Calculated properties

Q: What does mBJ give for a neutral interstitial lithium atom (Li_i) in tetragonal ordered Zr0.75Ti0.25O2 in I-42m, no. 121 (24-atom simulation cell)?
A: The computed widest band gap in the vicinity of the Fermi level is 3.424 eV and the computed highest occupied to lowest unoccupied eigenvalue gap is 0.309 eV.

Q: What does revTPSS give for Si substituting for As (site 1 of 3) in B4As3Sb in Cm (8.33% Si)?
A: The computed widest band gap in the vicinity of the Fermi level is 0.606 eV and the computed highest occupied to lowest unoccupied eigenvalue gap is 0.000 eV.

Q: What does LDA give for alpha-molybdenum ditelluride?
A: The computed widest band gap in the vicinity of the Fermi level is 0.694 eV and the computed highest occupied to lowest unoccupied eigenvalue gap is 0.694 eV.
Experiment gives it a band gap of 0.83 eV (2H hexagonal).

Task: estimate the HSE06@PBE result for a neutral N vacancy (next to 1 Si) in Zr3Si3N8 in R3 (28-atom cell).
Answer: computed widest band gap in the vicinity of the Fermi level 1.703 eV, computed highest occupied to lowest unoccupied eigenvalue gap 1.075 eV, total spin moment per cell 1 μ_B and max. atomic spin moment ms 0.202 μ_B

Task: estimate the HSEsol result for Sn substituting for P in CsH2PO4 in P21 (25% Sn).
Answer: computed widest band gap in the vicinity of the Fermi level 4.403 eV, computed highest occupied to lowest unoccupied eigenvalue gap 0.063 eV, total spin moment per cell 1 μ_B and max. atomic spin moment ms 0.214 μ_B

Q: What does PBE give for a neutral tellurium vacancy defect (v_Te) in tetragonal ordered Cd0.5Zn0.5Te in P-4m2, no. 115 (32-atom simulation cell)?
A: The computed widest band gap in the vicinity of the Fermi level is 1.538 eV and the computed highest occupied to lowest unoccupied eigenvalue gap is 1.538 eV.

Q: What does HSE06 give for a cadmium dopant on a thallium site (Cd_Tl) in hexagonal As1 I2 Sr2 Tl1 in P-6m2, no. 187 (at a (0001) biaxial strain of +0.75% (ordered structure's axes), site fraction 1/4)?
A: The computed widest band gap in the vicinity of the Fermi level is 0.940 eV and the computed highest occupied to lowest unoccupied eigenvalue gap is 0.000 eV.

Q: What does r2SCAN+rVV10 give for a tellurium dopant on an arsenic site (Te_As) in orthorhombic As1 Os1 P1 in Pmn21, no. 31 (1 in every 8 substituted)?
A: The computed widest band gap in the vicinity of the Fermi level is 0.422 eV and the computed highest occupied to lowest unoccupied eigenvalue gap is 0.000 eV.

Q: What does PBE give for a neutral zinc vacancy defect (v_Zn) (site 1 of 3) in trigonal ordered Mg0.5Zn0.5Se in P3m1, no. 156 (36-atom simulation cell) (remark: doubtful: the moment doesn't fit the electron count, so bands are partly filled on this k-mesh)?
A: The computed widest band gap in the vicinity of the Fermi level is 1.358 eV and the computed highest occupied to lowest unoccupied eigenvalue gap is 0.000 eV.

Q: What does LDA give for a neutral oxygen vacancy defect (Va_O) (3-fold site) in α-vanadium pentoxide in Pmmn, no. 59 (28-atom simulation cell) (remark: doubtful: the moment doesn't fit the electron count, so bands are partly filled on this k-mesh)?
A: The computed widest band gap in the vicinity of the Fermi level is 1.072 eV and the computed highest occupied to lowest unoccupied eigenvalue gap is 0.000 eV.
Experimentally, undoped V2O5 (Pmmn) has a band gap of 2.1 eV.

Q: What does PBE0@PBE give for tetragonal calcium fluoride (CaF2) in I4/mmm, no. 139 (+1.5% biaxial strain in the (001) plane)?
A: The computed widest band gap in the vicinity of the Fermi level is 10.07 eV and the computed highest occupied to lowest unoccupied eigenvalue gap is 10.07 eV.
In experiments on unstrained CaF2 (Fm-3m), the band gap is 12.5 eV.

Q: What does PBEsol give for a calcium dopant on a potassium site (Ca_K) in cubic ordered KTa0.5Nb0.5O3 in Fm-3m, no. 225 (1 in every 8 substituted)?
A: The computed widest band gap in the vicinity of the Fermi level is 1.927 eV and the computed highest occupied to lowest unoccupied eigenvalue gap is 0.000 eV.
Experimentally, undoped KTa0.5Nb0.5O3 (alloy) has a band gap of 3.6 eV.

Q: What does HSE06@PBE give for 1T-hafnium disulfide in P-3m1, no. 164?
A: The computed widest band gap in the vicinity of the Fermi level is 1.957 eV and the computed highest occupied to lowest unoccupied eigenvalue gap is 1.957 eV.
Experiment gives it a band gap of 1.9 eV.

Task: estimate the HSE06@PBE result for triclinic Al1 Ga1 O3 in P1, no. 1.
Answer: computed widest band gap in the vicinity of the Fermi level 4.764 eV and computed highest occupied to lowest unoccupied eigenvalue gap 4.764 eV
Experimentally, Al1 Ga1 O3 (alloy, R-3c) has a band gap of 6.45 eV (film, XPS energy-loss onset).

Task: estimate the PW91 result for a neutral germanium-on-silicon antisite (Ge_Si) (site 2 of 5) in monoclinic Ge9 Si5 in Cm, no. 8 (42-atom simulation cell) (remark: doubtful: the k-points may have missed a band edge, or a crossing of bands).
Answer: computed widest band gap in the vicinity of the Fermi level 0.606 eV and computed highest occupied to lowest unoccupied eigenvalue gap 0.606 eV

Q: What does r2SCAN give for a neutral gallium vacancy defect (v_Ga) in a sheet of gallium selenide (GaSe) (36-atom simulation cell)?
A: The computed widest band gap in the vicinity of the Fermi level is 1.135 eV and the computed highest occupied to lowest unoccupied eigenvalue gap is 0.000 eV.

Task: estimate the PBEsol result for tetragonal ordered CdSe0.5Te0.5 in P-4m2, no. 115 (+2% biaxial strain in the (001) plane).
Answer: computed widest band gap in the vicinity of the Fermi level 0.354 eV and computed highest occupied to lowest unoccupied eigenvalue gap 0.354 eV

Q: What does SCAN give for tetragonal ordered Hf0.75Zr0.25O2 in I-42m, no. 121?
A: The computed widest band gap in the vicinity of the Fermi level is 4.957 eV and the computed highest occupied to lowest unoccupied eigenvalue gap is 4.957 eV.

Task: estimate the PBE result for a fluorine dopant on an oxygen site (F_O) (site 1 of 4) in orthorhombic Al1 O8 Sc1 Ta2 in Imm2, no. 44 (1 in every 24 substituted).
Answer: computed widest band gap in the vicinity of the Fermi level 2.743 eV and computed highest occupied to lowest unoccupied eigenvalue gap 0.000 eV

Q: What does LAK give for monoclinic ordered LuTa0.5Nb0.5O4 in P2, no. 3?
A: The computed widest band gap in the vicinity of the Fermi level is 4.117 eV and the computed highest occupied to lowest unoccupied eigenvalue gap is 4.117 eV.

Task: estimate the r2SCAN+D3(BJ)-ATM result for tetragonal ordered Sc0.75In0.25N in P4/mmm, no. 123.
Answer: computed widest band gap in the vicinity of the Fermi level 0.713 eV and computed highest occupied to lowest unoccupied eigenvalue gap 0.713 eV

Task: estimate the revTPSS result for trigonal Ge1 Si11 in P3m1, no. 156.
Answer: computed widest band gap in the vicinity of the Fermi level 0.361 eV and computed highest occupied to lowest unoccupied eigenvalue gap 0.361 eV

Q: What does r2SCAN give for a selenium dopant on an arsenic site (Se_As) in orthorhombic As2 B3 P1 in Imm2, no. 44 (1 in every 10 substituted)?
A: The computed widest band gap in the vicinity of the Fermi level is 1.267 eV and the computed highest occupied to lowest unoccupied eigenvalue gap is 0.000 eV.

Q: What does r2SCAN+rVV10 give for hexagonal ordered InGa0.5Al0.5O3 in P-6m2, no. 187?
A: The computed widest band gap in the vicinity of the Fermi level is 2.146 eV and the computed highest occupied to lowest unoccupied eigenvalue gap is 2.146 eV.